First-principles data

When gamma-Ni$_{2}$Zn$_{11}$ is calculated with r2SCAN+DMFT at 600 K with a fixed double counting, paramagnetic, the E$_{g}$ (DMFT, paramagnetic) is 0.0 eV, the m*/m$_{DFT}$ from DMFT is 1.06, the coefficient of the T-linear electronic heat capacity per formula unit in DMFT is 3.5 mJ/(mol K²), the maximum root-mean-square z component of the instantaneous local moment in DMFT is 0.85 μ_B and the largest long-lived local moment along one axis in paramagnetic DMFT is 0.01 μ_B.
We ran PBEsol+DMFT at 600 K, paramagnetic on calcium ferrate(IV) (CaFeO$_{3}$) (Pnma, orthorhombic) (double counting: following, bands: pbesol, kelvin: 600) and found that its E$_{g}$ (DMFT, paramagnetic) is 0.0 eV, its largest long-lived local moment along one axis in paramagnetic DMFT is 3.71 μ_B and its maximum root-mean-square z component of the instantaneous local moment in DMFT is 3.88 μ_B.
We ran r2SCAN+DMFT at 600 K with a fixed double counting, paramagnetic on Sc2Fe3Si (P63/mmc) and found that its E$_{g}$ (DMFT, paramagnetic) is 0.0 eV, its maximum root-mean-square z component of the instantaneous local moment in DMFT is 1.99 μ_B and its largest long-lived local moment along one axis in paramagnetic DMFT is 1.01 μ_B.
When CrNiP (Pnma) is calculated with PBEsol+DMFT at 600 K with a fixed double counting, paramagnetic, the E$_{g}$ (DMFT, paramagnetic) is 0.0 eV, the maximum root-mean-square z component of the instantaneous local moment in DMFT is 3.06 μ_B and the largest long-lived local moment along one axis in paramagnetic DMFT is 2.53 μ_B.
When SrNi$_{2}$GeAs (I4mm, tetragonal) is calculated with r2SCAN+DMFT at 600 K with a fixed double counting, paramagnetic, the E$_{g}$ (DMFT, paramagnetic) is 0.0 eV, the m*/m$_{DFT}$ from DMFT is 1.25, the coefficient of the T-linear electronic heat capacity per formula unit in DMFT is 9.0 mJ/(mol K²), the maximum root-mean-square z component of the instantaneous local moment in DMFT is 0.97 μ_B and the largest long-lived local moment along one axis in paramagnetic DMFT is 0.07 μ_B.
In experiments on V4O7 (P-1), the band gap is 0.15 eV. We ran r2SCAN+DMFT at 600 K with a fixed double counting, paramagnetic on tetravanadium heptoxide (V$_{4}$O$_{7}$) (P$\bar{1}$, triclinic) (double counting: fixed, bands: r2scan, kelvin: 600) and found that its E$_{g}$ (DMFT, paramagnetic) is 0.0 eV, its largest long-lived local moment along one axis in paramagnetic DMFT is 1.79 μ_B and its maximum root-mean-square z component of the instantaneous local moment in DMFT is 2.09 μ_B.
When Ti$_{2}$In$_{2}$N (R$\bar{3}$m, rhombohedral) is calculated with PBEsol+DMFT at 600 K with a fixed double counting, paramagnetic, the E$_{g}$ (DMFT, paramagnetic) is 0.0 eV, the m*/m$_{DFT}$ from DMFT is 1.18, the coefficient of the T-linear electronic heat capacity per formula unit in DMFT is 8.3 mJ/(mol K²), the maximum root-mean-square z component of the instantaneous local moment in DMFT is 1.57 μ_B and the largest long-lived local moment along one axis in paramagnetic DMFT is 0.13 μ_B.
As measured, MnAlGe (P4/nmm) has a band gap of 0 eV (metallic, no gap). When C38-type manganese aluminum germanide is calculated with r2SCAN+DMFT at 600 K with a fixed double counting, paramagnetic, the E$_{g}$ (DMFT, paramagnetic) is 0.0 eV, the maximum root-mean-square z component of the instantaneous local moment in DMFT is 2.59 μ_B and the largest long-lived local moment along one axis in paramagnetic DMFT is 1.97 μ_B.
When ZrNbSn (I4/mmm, tetragonal) is calculated with r2SCAN+DMFT at 600 K with a fixed double counting, paramagnetic, the E$_{g}$ (DMFT, paramagnetic) is 0.0 eV, the m*/m$_{DFT}$ from DMFT is 1.05, the coefficient of the T-linear electronic heat capacity per formula unit in DMFT is 4.1 mJ/(mol K²) and the instantaneous on-site magnetic moment m$_{inst}$ (DMFT) is 1.701 μ_B.
We ran r2SCAN+DMFT at 600 K with a fixed double counting, paramagnetic on MnCoSi$_{2}$ (P2$_{1}$, monoclinic) and found that its E$_{g}$ (DMFT, paramagnetic) is 0.0 eV.
When HfMnP (Pnma, orthorhombic) (double counting: fixed, bands: pbesol, kelvin: 300) is calculated with PBEsol+DMFT at 300 K with a fixed double counting, paramagnetic, the E$_{g}$ (DMFT, paramagnetic) is 0.0 eV, the largest long-lived local moment along one axis in paramagnetic DMFT is 1.68 μ_B and the maximum root-mean-square z component of the instantaneous local moment in DMFT is 2.50 μ_B.
When Ti$_{6}$C$_{5}$ (C2/m, monoclinic) is calculated with PBEsol+DMFT at 600 K with a fixed double counting, paramagnetic, the E$_{g}$ (DMFT, paramagnetic) is 0.0 eV, the m*/m$_{DFT}$ from DMFT is 1.11, the coefficient of the T-linear electronic heat capacity per formula unit in DMFT is 7.9 mJ/(mol K²), the maximum root-mean-square z component of the instantaneous local moment in DMFT is 1.51 μ_B and the largest long-lived local moment along one axis in paramagnetic DMFT is 0.06 μ_B.
We ran r2SCAN+DMFT at 600 K with a fixed double counting, paramagnetic on TiNb$_{2}$C$_{3}$ (P$\bar{3}$m1, trigonal) (double counting: fixed, bands: r2scan, kelvin: 600) and found that its E$_{g}$ (DMFT, paramagnetic) is 0.0 eV, its m*/m$_{DFT}$ from DMFT is 1.06, its coefficient of the T-linear electronic heat capacity per formula unit in DMFT is 4.6 mJ/(mol K²), its largest long-lived local moment along one axis in paramagnetic DMFT is 0.05 μ_B and its maximum root-mean-square z component of the instantaneous local moment in DMFT is 1.63 μ_B.
We ran r2SCAN+DMFT at 600 K with a fixed double counting, paramagnetic on V$_{4}$AlSn (P4/mmm, tetragonal) (double counting: fixed, bands: r2scan, kelvin: 600) and found that its E$_{g}$ (DMFT, paramagnetic) is 0.0 eV, its m*/m$_{DFT}$ from DMFT is 1.30, its coefficient of the T-linear electronic heat capacity per formula unit in DMFT is 11.0 mJ/(mol K²), its largest long-lived local moment along one axis in paramagnetic DMFT is 0.22 μ_B and its maximum root-mean-square z component of the instantaneous local moment in DMFT is 1.90 μ_B.
We ran r2SCAN+DMFT at 600 K with a fixed double counting, paramagnetic on Y$_{3}$Ru (Pnma, orthorhombic) and found that its E$_{g}$ (DMFT, paramagnetic) is 0.0 eV, its m*/m$_{DFT}$ from DMFT is 1.01 and its instantaneous on-site magnetic moment m$_{inst}$ (DMFT) is 1.427 μ_B.
We ran PBEsol+DMFT at 600 K with a fixed double counting, paramagnetic on Ir$_{3}$Sn$_{7}$ (Im$\bar{3}$m, cubic) and found that its E$_{g}$ (DMFT, paramagnetic) is 0.0 eV, its m*/m$_{DFT}$ from DMFT is 1.03, its coefficient of the T-linear electronic heat capacity per formula unit in DMFT is 4.4 mJ/(mol K²), its maximum root-mean-square z component of the instantaneous local moment in DMFT is 1.25 μ_B and its largest long-lived local moment along one axis in paramagnetic DMFT is 0.00 μ_B.
When TiNiAs (Pnma) is calculated with r2SCAN+DMFT at 600 K with a fixed double counting, paramagnetic, the E$_{g}$ (DMFT, paramagnetic) is 0.0 eV, the m*/m$_{DFT}$ from DMFT is 1.30, the coefficient of the T-linear electronic heat capacity per formula unit in DMFT is 5.2 mJ/(mol K²), the maximum root-mean-square z component of the instantaneous local moment in DMFT is 1.60 μ_B and the largest long-lived local moment along one axis in paramagnetic DMFT is 0.20 μ_B.
We ran r2SCAN+DMFT at 600 K with a fixed double counting, paramagnetic on Cu$_{2}$CoSiO$_{5}$ (C2/m, monoclinic) (double counting: fixed, bands: r2scan, kelvin: 600) and found that its E$_{g}$ (DMFT, paramagnetic) is 2.12 eV, its largest long-lived local moment along one axis in paramagnetic DMFT is 2.84 μ_B and its maximum root-mean-square z component of the instantaneous local moment in DMFT is 2.86 μ_B.
We ran r2SCAN+DMFT at 600 K with a fixed double counting, paramagnetic on NbVCo (Amm2) and found that its E$_{g}$ (DMFT, paramagnetic) is 0.0 eV, its m*/m$_{DFT}$ from DMFT is 1.25, its coefficient of the T-linear electronic heat capacity per formula unit in DMFT is 12.9 mJ/(mol K²), its maximum root-mean-square z component of the instantaneous local moment in DMFT is 1.85 μ_B and its largest long-lived local moment along one axis in paramagnetic DMFT is 0.19 μ_B.
We ran PBEsol+DMFT at 600 K with a fixed double counting, paramagnetic on Cr2C (Pbcn) (double counting: fixed, bands: pbesol, kelvin: 600) and found that its E$_{g}$ (DMFT, paramagnetic) is 0.0 eV, its m*/m$_{DFT}$ from DMFT is 1.33, its coefficient of the T-linear electronic heat capacity per formula unit in DMFT is 7.1 mJ/(mol K²), its largest long-lived local moment along one axis in paramagnetic DMFT is 0.23 μ_B and its maximum root-mean-square z component of the instantaneous local moment in DMFT is 1.94 μ_B.
As measured, LuMo6S8 (R-3) has a band gap of 0 eV (PbMo6S8 type, a metal, no gap). When Chevrel phase LuMo$_{6}$S$_{8}$ is calculated with PBEsol+DMFT at 600 K with a fixed double counting, paramagnetic, the E$_{g}$ (DMFT, paramagnetic) is 0.0 eV, the m*/m$_{DFT}$ from DMFT is 1.10, the coefficient of the T-linear electronic heat capacity per formula unit in DMFT is 14.8 mJ/(mol K²), the maximum root-mean-square z component of the instantaneous local moment in DMFT is 1.70 μ_B and the largest long-lived local moment along one axis in paramagnetic DMFT is 0.10 μ_B.
We ran r2SCAN+DMFT at 600 K with a fixed double counting, paramagnetic on YCo3Ni2 (P6/mmm) and found that its E$_{g}$ (DMFT, paramagnetic) is 0.0 eV, its maximum root-mean-square z component of the instantaneous local moment in DMFT is 1.52 μ_B and its largest long-lived local moment along one axis in paramagnetic DMFT is 0.50 μ_B.
When W2Fe3Si (P63/mmc) (double counting: fixed, kelvin: 600) is calculated with r2SCAN+DMFT at 600 K with a fixed double counting, paramagnetic, the E$_{g}$ (DMFT, paramagnetic) is 0.0 eV.
When V$_{6}$Mo$_{5}$Rh (Immm, orthorhombic) is calculated with PBEsol+DMFT at 600 K with a fixed double counting, paramagnetic, the E$_{g}$ (DMFT, paramagnetic) is 0.0 eV, the m*/m$_{DFT}$ from DMFT is 1.15, the coefficient of the T-linear electronic heat capacity per formula unit in DMFT is 19.0 mJ/(mol K²), the maximum root-mean-square z component of the instantaneous local moment in DMFT is 1.82 μ_B and the largest long-lived local moment along one axis in paramagnetic DMFT is 0.10 μ_B.